Computed values

DFT (PBE) predicts that the point defect In_Ge (site 2 of 2) in R8 Ge (site fraction 1/32) has a unit-cell parameter a of 9.985 Å, a length of lattice vector c of 6.033 Å, an average distance from the dopant site to its 4 nearest neighbors of 2.750 Å and a change in cell volume per atom of 1.229 %.
DFT (PBEsol) gives the point defect C_B in Pd3B (Pnma) (25% C-doped) a unit-cell parameter a of 5.420 Å, a b of 7.569 Å, a length of lattice vector c of 4.837 Å, an average distance from the dopant site to its 6 nearest neighbors of 2.123 Å and a change in cell volume per atom of -0.070 %.
DFT (PBE) predicts that calcite-type InBO3 has a unit-cell parameter a of 4.896 Å, a length of lattice vector c of 15.74 Å, a ρ of 5.294 g/cm³, an average nearest-neighbour interatomic distance of 1.550 Å and a mean separation ⟨d⟩ between indium and its 6 closest neighbors of 2.201 Å. Experimentally, it has a = 4.823, c = 15.456 Å (calcite type).
DFT (PBEsol) gives KLiTa2O6 (R3) a unit-cell parameter a of 5.542 Å and a length of lattice vector c of 13.89 Å.
DFT (PBE) predicts that the point defect P_N in ZrN (P63/mmc) (25% P-doped) has a unit-cell parameter a of 3.272 Å, a length of lattice vector c of 6.056 Å, an average distance from the dopant site to its 6 nearest neighbors of 2.604 Å and a change in cell volume per atom of 11.28 %.
DFT (PBEsol) predicts that Hf (Fm-3m) has a unit-cell parameter a of 4.425 Å, a ρ of 13.69 g/cm³, an average nearest-neighbour interatomic distance of 3.129 Å and a shortest interatomic distance of 3.129 Å. Experiment gives Hf (hcp (A3 type), P63/mmc) a density of 13.3 g/cm³ (293 K, X-ray density).
DFT (PBE) gives Ti2WN3 (C2/m) a unit-cell parameter a of 5.221 Å, a b of 9.179 Å, a length of lattice vector c of 2.996 Å, a ρ of 9.085 g/cm³, an average nearest-neighbour interatomic distance of 2.121 Å and a mean separation ⟨d⟩ between tungsten and its 6 closest neighbors of 2.167 Å.
DFT (PBEsol) gives SnGeSi14 (P-42m) a unit-cell parameter a of 5.521 Å and a length of lattice vector c of 11.04 Å.
DFT (PBE) gives the point defect Ba_Cs in hexagonal CsMgCl3 (site fraction 1/6) a unit-cell parameter a of 7.422 Å, a length of lattice vector c of 6.310 Å, an average distance from the dopant site to its 12 nearest neighbors of 3.739 Å and a change in cell volume per atom of 0.148 %.
DFT (PBEsol) predicts that TaWCo6 (P4/mmm) (-3.6% biaxial strain in the (001) plane) has a unit-cell parameter a of 3.440 Å and a length of lattice vector c of 7.382 Å.
DFT (PBE) predicts that Zn3SSe2 (P3m1) has a unit-cell parameter a of 3.983 Å and a length of lattice vector c of 9.758 Å.
rev-vdW-DF2 gives 2H-WTe2 (P63/mmc) a unit-cell parameter a of 3.550 Å, a length of lattice vector c of 14.12 Å, a ρ of 9.462 g/cm³, an average nearest-neighbour interatomic distance of 2.743 Å and a mean separation ⟨d⟩ between tellurium and its 3 closest neighbors of 2.743 Å. When WTe2 (Pmn21) is measured, the density is 9.43 g/cm³.
PBE+D3(BJ) predicts that the point defect S_Se in MoSeTe (P-3m1) (site fraction 1/8) has a unit-cell parameter a of 3.377 Å, a length of lattice vector c of 13.20 Å, an average distance from the dopant site to its 3 nearest neighbors of 2.415 Å and a change in cell volume per atom of -0.691 %.
DFT (PBEsol) predicts that Ge substituting for Ga (site 1 of 2) in InGa2Al3As6 (P1) (1 in 4) has a unit-cell parameter a of 4.079 Å, a b of 7.063 Å, a length of lattice vector c of 10.76 Å, an average distance from the dopant site to its 4 nearest neighbors of 2.532 Å and a change in cell volume per atom of 1.085 %.
DFT (r2SCAN) gives Hf2ZrTiN4 (C2/m) a unit-cell parameter a of 10.50 Å, a b of 3.174 Å and a length of lattice vector c of 5.496 Å.
DFT (PBEsol) predicts that the point defect Si_Al in NiAlF5 (C2/m) (site fraction 1/4) has a unit-cell parameter a of 7.111 Å, a b of 7.378 Å, a length of lattice vector c of 3.541 Å, an average distance from the dopant site to its 6 nearest neighbors of 1.693 Å and a change in cell volume per atom of 0.893 %.
DFT (PBEsol) predicts that vanadium substituting for Ge in KAlGeO4 (P31c) (site fraction 1/6) has a unit-cell parameter a of 5.260 Å, a length of lattice vector c of 9.039 Å, an average distance from the dopant site to its 4 nearest neighbors of 1.782 Å and a change in cell volume per atom of 0.569 %.
DFT (PBEsol) gives the point defect Li_Cu in CuS (P42/mmc) (site fraction 1/16) a unit-cell parameter a of 3.448 Å, a length of lattice vector c of 5.932 Å, an average distance from the dopant site to its 4 nearest neighbors of 2.451 Å and a change in cell volume per atom of 0.930 %.
r²SCAN+rVV10 gives the point defect F_O (site 2 of 3) in epsilon-MoO3 (8.33% F-doped) a unit-cell parameter a of 3.717 Å, a b of 3.819 Å, a length of lattice vector c of 7.170 Å, an average distance from the dopant site to its 2 nearest neighbors of 2.059 Å and a change in cell volume per atom of -0.545 %.
rev-vdW-DF2 predicts that FeSe (P4/nmm) (-1.5% biaxial strain in the (001) plane) (remark: doubtful) has a unit-cell parameter a of 3.588 Å and a length of lattice vector c of 5.549 Å. When unstrained FeSe (tP4, P4/nmm) is measured, a = 3.78 Å.
DFT (PBEsol) gives Fe substituting for Co in CoSi2 (R-3m) (under -2.25% of biaxial strain in the (111) plane, 1 in 8) a unit-cell parameter a of 3.672 Å, a length of lattice vector c of 9.419 Å, an average distance from the dopant site to its 8 nearest neighbors of 2.282 Å and a change in cell volume per atom of 0.276 %.
DFT (PBE) predicts that Sb2SeTe2 (Pm) has a unit-cell parameter a of 7.355 Å, a b of 4.246 Å, a length of lattice vector c of 10.72 Å, a ρ of 5.880 g/cm³, an average nearest-neighbour interatomic distance of 2.949 Å and an angle between the a and c axes of the conventional cell of 103.1 °.
PBE+D3(BJ) predicts that the point defect As_Te in trigonal Te (site fraction 1/27) has a unit-cell parameter a of 4.390 Å, a length of lattice vector c of 5.731 Å, an average distance from the dopant site to its 2 nearest neighbors of 2.710 Å and a change in cell volume per atom of -2.104 %.
DFT (r2SCAN) gives orthorhombic BaCeO3 (Pnma) a unit-cell parameter a of 6.234 Å, a b of 8.794 Å, a length of lattice vector c of 6.247 Å, a ρ of 6.312 g/cm³, an average nearest-neighbour interatomic distance of 2.338 Å and a shortest interatomic distance of 2.248 Å. Experiment gives it a = 4.397 Å (perovskite type, on the paper's own axes) and a density of 6.355 g/cm³ (perovskite type, X-ray cell volume).
DFT (PBEsol) gives B2 NiAl a unit-cell parameter a of 2.862 Å, a ρ of 6.069 g/cm³, an average nearest-neighbour interatomic distance of 2.478 Å and a shortest interatomic distance of 2.478 Å. Experimentally, it has a = 2.882 Å (B2) and a density of 5.86 g/cm³.
DFT (r2SCAN) gives ordered InP0.6Sb0.4 (Cm) a unit-cell parameter a of 7.545 Å, a b of 4.356 Å and a length of lattice vector c of 18.04 Å.
DFT (PBE) predicts that BaSn (Cmcm) has a unit-cell parameter a of 5.367 Å, a b of 12.73 Å, a length of lattice vector c of 4.722 Å, a ρ of 5.272 g/cm³, an average nearest-neighbour interatomic distance of 3.333 Å and a shortest interatomic distance of 3.005 Å. Experiment gives it a = 5.31, b = 12.485, c = 4.65 Å (on the paper's own axes).
rVV10 predicts that P substituting for Te (site 3 of 3) in Mo4SSe4Te3 (Pm) (1 in 6) has a unit-cell parameter a of 5.898 Å, a b of 3.411 Å, a length of lattice vector c of 13.42 Å, an average distance from the dopant site to its 3 nearest neighbors of 2.421 Å and a change in cell volume per atom of -2.112 %.
DFT (PBE) predicts that the point defect N_O (site 3 of 4) in YLuSi2O7 (C2) (7.14% N-doped) has a unit-cell parameter a of 6.862 Å, a b of 8.947 Å, a length of lattice vector c of 4.778 Å, an average distance from the dopant site to its 2 nearest neighbors of 1.714 Å and a change in cell volume per atom of 0.782 %.
PBE+D3(BJ) predicts that the point defect Cl_Se (site 3 of 4) in ordered In0.25Ga0.75Se (P3m1) (site fraction 1/16) has a unit-cell parameter a of 3.852 Å, a length of lattice vector c of 16.03 Å, an average distance from the dopant site to its 3 nearest neighbors of 2.614 Å and a change in cell volume per atom of 0.402 %.
DFT (PBE) gives RuNiSi4 (P4/mmm) a unit-cell parameter a of 3.887 Å, a length of lattice vector c of 5.666 Å, a ρ of 5.279 g/cm³, an average nearest-neighbour interatomic distance of 2.376 Å and a shortest interatomic distance of 2.361 Å.
DFT (PBEsol) predicts that the point defect As_Si (next to 4 Ni) in CoNi3Si8 (Pmmm) (site fraction 1/16) has a unit-cell parameter a of 3.810 Å, a b of 5.399 Å, a length of lattice vector c of 7.613 Å, an average distance from the dopant site to its 4 nearest neighbors of 2.380 Å and a change in cell volume per atom of 2.017 %.